DFT results

orthorhombic FeIr3 [Fmmm, no. 69] by mBEEF -> theoretical band gap 0.00 eV
orthorhombic SrAg2SiS4 [I222, no. 23] by SCAN0 -> theoretical band gap 2.66 eV; vs lab value: SrAg2SiS4 (tetragonal, I-42m): band gap 2.08 eV
orthorhombic Zr2TiIr2In3 [Amm2, no. 38] by HSE03 -> theoretical band gap 0.00 eV
rhombohedral BSiAsN4 [R3, no. 146] by DD-RSH-CAM -> theoretical band gap 6.63 eV
Se [C2] by LDA -> theoretical band gap 0.22 eV; vs lab value: Se (P3121): band gap 1.74 eV
orthorhombic La2YTi [Pmmm, no. 47], on the lattice of La2YSc by HSE -> theoretical band gap 0.00 eV
orthorhombic Mg2NiO3 [Immm, no. 71], -0.5% uniaxial strain along [100] by HSE -> theoretical band gap 5.27 eV
orthorhombic Cd2SeTe [Pmmn, no. 59] by TASK -> theoretical band gap 0.00 eV
orthorhombic GaAl3P2As2 [Pmm2, no. 25], at 4.5 GPa by HSE -> theoretical band gap 2.02 eV
hexagonal SrAg5 [P6/mmm, no. 191], +3% biaxial strain in the (11-20) plane by HSE -> theoretical band gap 0.00 eV
TaIrPtNi [I-4m2] by HSE -> theoretical band gap 0.00 eV
tetragonal Si3C [P-4m2, no. 115] by HSE -> theoretical band gap 0.00 eV
monoclinic Ba2LaNbO6 [C2/m, no. 12], +2% uniaxial strain along [100], other dimensions held by TASK -> theoretical band gap 4.23 eV
tetragonal YGa2AlN4 [I-4, no. 82], on the lattice of ScGa2AlN4 by GAM -> theoretical band gap 2.55 eV
orthorhombic SrAl2TeSe3 [Aem2, no. 39] by LC-ωPBE -> theoretical band gap 7.76 eV
rhombohedral ErAlO3 [R-3c, no. 167] by r2SCANh -> theoretical band gap 4.57 eV
tetragonal PrNiSi [P4/nmm, no. 129] by PBEsol+SOC -> theoretical band gap 0.00 eV
rhombohedral Pb3Ge4S3Se4 [R3m, no. 160] by LDA -> theoretical band gap 0.00 eV
orthorhombic Nb2TaC3 [Immm, no. 71] by SOGGA -> theoretical band gap 0.00 eV
rhombohedral Mg3Cd4S5Se2 [R3m, no. 160] by r2SCAN0+SOC -> theoretical band gap 3.49 eV
rhombohedral Mg2Cd2ZnTe5 [R3m, no. 160], +3.38% shear strain between [0001] and [1-100] by HSE -> theoretical band gap 2.02 eV
cubic LiVCoAl [F-43m, no. 216] by HSE -> theoretical band gap 0.94 eV
monoclinic NbMoGe4 [C2/m, no. 12] by HSE -> theoretical band gap 0.00 eV
hexagonal CdTe by GLLB-SC -> theoretical band gap 1.38 eV; vs lab value: CdTe (wurtzite, P63mc): band gap 1.53 eV (nanostructure, micro-photoluminescence)
tetragonal Au2AgZn [P4/mmm, no. 123] by HISS -> theoretical band gap 0.00 eV
rhombohedral SrPbSe2 [R-3m, no. 166], on the lattice of CaPbSe2 by HSE -> theoretical band gap 2.10 eV
orthorhombic MgSiO3 [Pmma, no. 51] by r2SCAN+D3(BJ) -> theoretical band gap 4.73 eV; vs lab value: MgSiO3 (enstatite, Pbca): band gap 8.8 eV (300 K, normal-incidence specular reflectance)
wurtzite BeO, +0.75% biaxial strain in the (11-20) plane by GGA-PBEsol -> theoretical band gap 7.48 eV; vs lab value: unstrained BeO (P63mc): band gap 10.6 eV
GaP [P63/mmc], at 2 GPa by HSE -> theoretical band gap 0.00 eV; vs lab value: GaP (F-43m) at ambient pressure: band gap 2.26 eV (approximate)
cubic MgAgNiAl [F-43m, no. 216] by HISS -> theoretical band gap 0.00 eV
monoclinic Cs2KCo3Se6 [C2/m, no. 12], -1.2% biaxial strain in the (100) plane by B1WC -> theoretical band gap 1.54 eV
cubic Fe3In [Pm-3m, no. 221] by MS-B86bl -> theoretical band gap 0.00 eV